Calculated properties

We ran PBEsol on rhombohedral Zr5Al2C3 [R-3m] and found that its electronic density of states near the Fermi level (within about 0.2 eV) is 0.300 states/eV per atom, its Voigt–Reuss–Hill shear modulus is 104.9 GPa, its Young's modulus (Voigt–Reuss–Hill average) is 252.8 GPa, its C11 is 302.6 GPa, its C12 is 74.07 GPa and its C13 is 71.62 GPa.

In the lab, RuAl (Pm-3m) shows a shear modulus of 106 GPa (polycrystal, experimental column of Table 8) and a Young's modulus of 267 GPa. We ran PBEsol on B2 ruthenium aluminide and found that its electronic density of states near the Fermi level (within about 0.2 eV) is 0.790 states/eV per atom, its average Fermi velocity is 5.598 10⁵ m/s, its Voigt–Reuss–Hill shear modulus is 115.8 GPa, its Young's modulus (Voigt–Reuss–Hill average) is 295.6 GPa, its C11 is 340.8 GPa and its C12 is 160.7 GPa.